Q: What does PBEsol give for sodium tantalate (NaTaO3) [No. 148]?
A: The density is 6.482 g/cm³, the mean NN distance is 2.011 Å, the a is 5.337 Å, the lattice parameter c is 15.70 Å and the Na-site bond length averaged over the 6 nearest neighbours is 2.419 Å.
Measurements on NaTaO3 (Pnma) find a density of 7.127 g/cm³ (single crystal).

Q: What does LDA give for Li2AuAsS4 [No. 111] (remark: doubtful: it includes the strain energy of another functional's geometry)?
A: The E_f is -0.57 eV atom⁻¹.

Task: estimate the PBE result for coloradoite (mercury telluride) (in the CdTe lattice).
Answer: incompressibility 37 GPa
As measured, unstrained HgTe (F-43m) has a bulk modulus of 42.3 GPa.

Task: estimate the PET-OMAD-S (machine-learned potential) result for AlSc3N4 [No. 65] ((001) in-plane biaxial strain of +1.6%).
Answer: strain energy per atom 7.851 meV atom⁻¹ and mean in-plane normal stress in the tension-positive convention 7.333 GPa